Computed values

Crystal	Symmetry	Case	lab value	Method	Remark	Result
FeAl2	Fddd	Rh_Fe center, substituted fraction x = 1/16	-	LDA	doubtful	net μ_spin per cell 0.017 μB; maximum local spin moment 0.005 μB
ScBi3O6	P21/c	neutral V_Sc center, cell size N_atoms = 40	-	LDA	-	net μ_spin per cell 0.994 μB; maximum local spin moment 0.187 μB
Ti2AlC MAX phase	P63/mmc	Mn_Al center, 12.5% Mn doping	-	PBEsol+DMFT	-	long-time d-shell moment in the paramagnet (maximum over sites) 3.543 μB; max. d-shell μ_inst 3.688 μB
V2Co	I4/mcm	-	-	HSEsol	-	mean density of states in a window of roughly ±0.4 eV centred on EF 0.688 states/eV per atom
Co2PdNi6	C2/m	-	-	LDA	-	net magnetization 0.83 Bohr magnetons per atom
Mn2Fe3Pd	C2/m	-	-	PBEsol	doubtful	E_form 0.07 eV per atom
MgCd3Pt6Si2	R3m	-	-	r2SCAN	doubtful: the average over energy may be far from the value at the Fermi level itself, and can even change the other way	mean density of states in a window of roughly ±0.4 eV centred on EF 0.251 states/eV per atom
LaCoPdSb2(110) surface	P4/nmm	9.0 Å thick film	-	LDA	-	theoretical band gap 0.00 eV
Mg2ZrPt9	P4/mmm	neutral Mg-on-Pt antisite (site 1 of 4), 24-atom cell	-	LDA	-	mean density of states in a window of roughly ±0.4 eV centred on EF 0.610 states/eV per atom
FeCu2Pt2Pd4	Imm2	-	-	SevenNet-0 (machine-learned potential)	-	bulk modulus K 144 GPa
MgYCo4	F-43m	-	ordered moment = 1 μB (for Co, spontaneous magnetization per Co atom)	LAK	-	mean density of states in a window of roughly ±0.4 eV centred on EF 0.835 states/eV per atom; spin polarisation near the Fermi level -46.73 %; maximum local spin moment 1.844 μB
MAX-phase Zr2InN	-	As_N center, substituted fraction x = 1/8	-	HSE06	-	mean density of states in a window of roughly ±0.4 eV centred on EF 0.325 states/eV per atom